crystal  symmetry  case  measured  functional  result
cubic lanthanum aluminate  Pm-3m, no. 221  -  a = 3.792 Å (cubic, cubic cell); LaAlO3 (pseudocubic perovskite, R-3c): density = 6.51 g/cm³ (single crystal, 298 K)  DFT-PBE  unit cell dimension a 3.817 Å; ρ_calc 6.387 g/cm³; mean nearest-neighbour (NN) spacing 2.067 Å; average distance from La to its 12 nearest neighbors 2.699 Å
Sb2Te3 (antimony telluride)  -  atomically thin sheet  -  DFT-PBE  unit cell dimension a 8.623 Å; separation of the outermost nuclei along the surface normal 7.407 Å
MgAl2S4  Pnma  -  a = 12.511, b = 7.22, c = 5.921 Å (diffraction, on the paper's own axes)  DFT-PBEsol  unit cell dimension a 12.48 Å; unit-cell edge length b 7.193 Å; lattice parameter c 5.909 Å
Mg3Zn3S5Se  P3m1  Ga substituting for Zn (site 1 of 3), 1 in 12  -  DFT-PBEsol  unit cell dimension a 3.939 Å; lattice parameter c 19.28 Å; average distance from the dopant site to its 4 nearest neighbors 2.442 Å; ΔV_atom/V_atom 0.893 %
GaLi3SrTe4  P-43m, no. 215  -  -  DFT-PBE  unit cell dimension a 6.604 Å
L12 MnNi3  -  Al substitutional on Ni, 8.33% Al  -  DFT-PBEsol  unit cell dimension a 3.527 Å; average distance from the dopant site to its 12 nearest neighbors 2.514 Å; ΔV_atom/V_atom 1.896 %
Ge4OS3  Pm  In substituting for Ge (site 2 of 4), 25% In  -  rev-vdW-DF2  unit cell dimension a 4.923 Å; unit-cell edge length b 3.522 Å; lattice parameter c 9.396 Å; average distance from the dopant site to its 3 nearest neighbors 2.591 Å; ΔV_atom/V_atom 2.818 %
W3MoSe8  Pmm2  -  -  PBE+D3(BJ)  unit cell dimension a 3.280 Å; unit-cell edge length b 12.77 Å; lattice parameter c 5.683 Å
PdTe2 (palladium ditelluride)  -  (10-10) thin film, about 10 Å thick  -  DFT-PBEsol  unit cell dimension a 4.039 Å; unit-cell edge length b 5.074 Å; mean nearest-neighbour (NN) spacing 2.651 Å; separation of the outermost nuclei along the surface normal 9.136 Å
TeO3 (tellurium trioxide)  Pnma, no. 62  -  TeO3 (amorphous, α): density = 5.075 g/cm³ (289 K)  DFT-PBE  unit cell dimension a 5.251 Å; unit-cell edge length b 7.339 Å; lattice parameter c 5.085 Å; ρ_calc 5.952 g/cm³; mean nearest-neighbour (NN) spacing 1.933 Å; smallest interatomic separation 1.930 Å
MnCoP  Pnma  S substituting for P, 12.5% S  -  DFT-PBEsol  unit cell dimension a 5.799 Å; unit-cell edge length b 3.403 Å; lattice parameter c 6.586 Å; average distance from the dopant site to its 9 nearest neighbors 2.327 Å; ΔV_atom/V_atom -0.013 %
NbS2Se2W  P3m1, no. 156  -  -  PBE+D3(BJ)  unit cell dimension a 3.288 Å; lattice parameter c 12.32 Å
ordered Si0.25Ge0.75C  P-43m, no. 215  Bi substitutional on Si, 1 in 4  -  DFT-r2SCAN  unit cell dimension a 4.584 Å; average distance from the dopant site to its 4 nearest neighbors 2.266 Å; ΔV_atom/V_atom 4.622 %
Al2Ga  C2/m, no. 12  -  -  DFT-PBEsol  unit cell dimension a 14.74 Å; unit-cell edge length b 2.936 Å; lattice parameter c 4.845 Å
ScInAl2O6  R3  -  -  DFT-r2SCAN  unit cell dimension a 5.057 Å; lattice parameter c 13.95 Å
Ac3In  P6_3/mmc, no. 194  -  -  DFT-r2SCAN  unit cell dimension a 7.747 Å; lattice parameter c 5.941 Å
CoNiSi4  C2/m, no. 12  -  -  DFT-PBEsol  unit cell dimension a 12.50 Å; unit-cell edge length b 3.766 Å; lattice parameter c 6.540 Å; ρ_calc 5.035 g/cm³; mean nearest-neighbour (NN) spacing 2.293 Å; angle β between the conventional lattice vectors a and c 99.95 degrees
ordered Cd0.8Hg0.2Te  Imm2, no. 44  -  -  DFT-PBE  unit cell dimension a 4.701 Å; unit-cell edge length b 23.46 Å; lattice parameter c 6.625 Å; ρ_calc 5.855 g/cm³; mean nearest-neighbour (NN) spacing 2.871 Å; smallest interatomic separation 2.869 Å
NaBS2 (sodium metathioborate)  P2_1/c, no. 14  -  -  DFT-PBEsol  unit cell dimension a 7.230 Å; unit-cell edge length b 5.458 Å; lattice parameter c 10.79 Å
Mo2S7TeW2  P3m1, no. 156  N substitutional on S (site 1 of 7), 1 in 21  -  r2SCAN+D3(BJ)  unit cell dimension a 3.202 Å; lattice parameter c 25.03 Å; average distance from the dopant site to its 3 nearest neighbors 2.007 Å; ΔV_atom/V_atom -1.052 %
ZrN (zirconium nitride)  P6_3/mmc, no. 194  -  ZrN (phase not stated): density = 7.09 g/cm³ (cubic)  DFT-PBEsol  unit cell dimension a 3.165 Å; lattice parameter c 5.443 Å; ρ_calc 7.401 g/cm³; mean nearest-neighbour (NN) spacing 2.278 Å; smallest interatomic separation 2.278 Å
fcc gold  -  -  a = 4.08 Å (fcc), density = 19.3 g/cm³ (pure)  DFT-PBEsol  unit cell dimension a 4.083 Å; ρ_calc 19.22 g/cm³; mean nearest-neighbour (NN) spacing 2.887 Å; average distance from Au to its 12 nearest neighbors 2.887 Å
ordered Sc0.5In0.5N  C2/m, no. 12  -  -  DFT-PBE  unit cell dimension a 10.80 Å; unit-cell edge length b 3.264 Å; lattice parameter c 5.630 Å; ρ_calc 6.364 g/cm³; mean nearest-neighbour (NN) spacing 2.276 Å; angle β between the conventional lattice vectors a and c 99.22 degrees
CaF2-type cobalt disilicide  -  Zn substitutional on Co, 1 in 8  -  DFT-PBE  unit cell dimension a 5.405 Å; average distance from the dopant site to its 8 nearest neighbors 2.472 Å; ΔV_atom/V_atom 2.577 %
Au4O3S3  C2, no. 5  -  -  DFT (LDA)  unit cell dimension a 10.83 Å; unit-cell edge length b 4.496 Å; lattice parameter c 8.427 Å; ρ_calc 9.530 g/cm³; mean nearest-neighbour (NN) spacing 2.105 Å; angle β between the conventional lattice vectors a and c 127.7 degrees
Al6Mn  Cmcm, no. 63  -  a = 7.552, b = 6.498, c = 8.87 Å (on the paper's own axes)  DFT-PBEsol  unit cell dimension a 7.486 Å; unit-cell edge length b 6.421 Å; lattice parameter c 8.750 Å
TiSi2 (titanium disilicide)  C2/c, no. 15  -  -  DFT-PBEsol  unit cell dimension a 3.514 Å; unit-cell edge length b 13.34 Å; lattice parameter c 3.558 Å
orthorhombic CaCl2  Pnnm  -  a = 6.261, b = 6.429, c = 4.167 Å (298 K, X-ray powder diffraction, on the paper's own axes)  DFT-r2SCAN  unit cell dimension a 6.239 Å; unit-cell edge length b 6.495 Å; lattice parameter c 4.158 Å
BiSbSnTe4  R3m, no. 160  P substitutional on Te (next to 3 Bi and 3 Sn), 1 in 16  -  rev-vdW-DF2  unit cell dimension a 4.358 Å; lattice parameter c 41.32 Å; average distance from the dopant site to its 6 nearest neighbors 2.976 Å; ΔV_atom/V_atom -2.946 %
InAl5N6  P3m1  O substituting for N (site 4 of 6), 1 in 24  -  DFT-r2SCAN  unit cell dimension a 3.168 Å; lattice parameter c 15.54 Å; average distance from the dopant site to its 4 nearest neighbors 1.979 Å; ΔV_atom/V_atom 0.496 %
Y2InCu  P4/mmm  -  -  DFT-r2SCAN  unit cell dimension a 5.118 Å; lattice parameter c 3.686 Å
Ge2Hf3  P4/mbm, no. 127  -  a = 7.06, c = 3.72 Å (U3Si2 type)  DFT-PBE  unit cell dimension a 7.175 Å; lattice parameter c 3.701 Å; ρ_calc 11.87 g/cm³; mean nearest-neighbour (NN) spacing 2.722 Å; smallest interatomic separation 2.661 Å